Compound & Symmetry & System & Method & Remark & V/N [A^3/atom] & lab value \\
\hline
In2AlGaO6 & R3 & - & MACE-MPA-0 (machine-learned potential) & - & 11.2 & - \\
Ru$_3$PtRh$_2$ & #156 & - & DFT-LDA & - & 13.5 & - \\
TiSi$_3$O$_8$ & #160 & R3m order with 50% unlike pairs & GGA-PBEsol & - & 18.8 & - \\
Ag$_5$PdSn$_2$ & #25 & - & vdW-DF & - & 20.4 & - \\
Pt$_7$Si$_4$ & #44 & at 2 GPa & GGA-PBEsol & - & 14.4 & - \\
NbZrO$_4$ & #115 & +1.2% biaxial strain in the (001) plane & GGA-PBE & - & 11.4 & - \\
TiMo$_2$Ni$_9$ & #160 & +0.5% uniaxial strain along [0001] & PET-OMat-S (machine-learned potential) & - & 11.8 & - \\
GeSnO$_2$ & #11 & at 9 GPa & PBE+D3(BJ) & - & 13.7 & - \\
TaNb$_3$N$_4$ & #47 & - & GGA-PBE & - & 10.8 & - \\
lanthanum lutetium oxide & #156 & +1.5% biaxial strain in the (0001) plane & GGA-PBE & - & 15.0 & - \\
Al$_5$P$_4$As & #82 & -1% biaxial strain in the (001) plane & r²SCAN & - & 20.8 & - \\
Cr5FeAs3 & Imm2 & - & GGA-PBE & - & 13.3 & - \\
ZnSiN2 & R3m & +0.5% biaxial strain in the (0001) plane & MACE-MPA-0 (machine-learned potential) & - & 10.9 & - \\
zinc metavanadate & #12 & +1.6% biaxial strain in the (100) plane & GGA-PBE & doubtful: this method may have relaxed the cell to another structure than the given one & 13.7 & unstrained ZnV2O6 (C2): volume = 11.07 Å³/atom (diffraction) \\
lead tellurite & #11 & -1% uniaxial strain along [010] & r²SCAN+rVV10 & - & 17.0 & unstrained PbTeO3 (C2/c): volume = 17.79 Å³/atom (diffraction) \\
TiWGa6 & C2/m & - & PET-OMat-S (machine-learned potential) & - & 15.6 & - \\